DFT results

NbTaMo [I4mm], on the lattice of NbWMo by PBEsol -> ρ0λ within the basal plane 5.351 10⁻¹⁶ Ω m², c-axis resistivity–mean free path product 7.606 10⁻¹⁶ Ω m²
rock-salt CaSe [Fm-3m], at 6 GPa by PBE -> V/N 24 Å3/atom
HgZnS2 [P3m1, no. 156] by PBE -> electron effective mass m* 0.06 m_e
Li3AuO [Pm-3m, no. 221] by PBEsol (remark: without LO-TO splitting) -> top zone-centre optical mode 515 cm^-1
In2GaP2As [I-4m2, no. 119] by GFN1-xTB (tight binding) -> V/N 25 Å3/atom
Ti3BPb [Pm-3m, no. 221] by r2SCAN -> V/N 16 Å3/atom
gamma-MoC [P-6m2, no. 187] by PBEsol -> ρ0λ within the basal plane 15.16 10⁻¹⁶ Ω m², c-axis resistivity–mean free path product 18.39 10⁻¹⁶ Ω m²
InP, ε_[001] = +3%, uniaxial by rev-vdW-DF2 -> V/N 27 Å3/atom; vs expt.: unstrained InP (F-43m): volume = 25.41 Å³/atom (diffraction)
PbMg2N2 [P-3m1, no. 164] by r2SCAN -> wavenumber of the lowest-lying optical phonon at the Brillouin zone centre (negative if imaginary) 54.36 cm^-1
Zn2STe [P3m1], +3% biaxial strain in the (0001) plane by HSE06@PBE -> computed minimum vertical band gap 1.086 eV
B2 RuZr by PBEsol -> density of electronic states g(E) within roughly 0.2 eV on either side of the Fermi level 0.307 states/eV per atom, ⟨vF⟩ 6.948 10⁵ m/s, orientationally averaged unscreened plasma frequency 4.960 eV, directionally averaged resistivity–mean free path product 15.73 10⁻¹⁶ Ω m²
β-LiAg [Pm-3m, no. 221], biaxially strained by -1% in the (110) plane by r2SCAN (remark: without LO-TO splitting) -> top zone-centre optical mode 340 cm^-1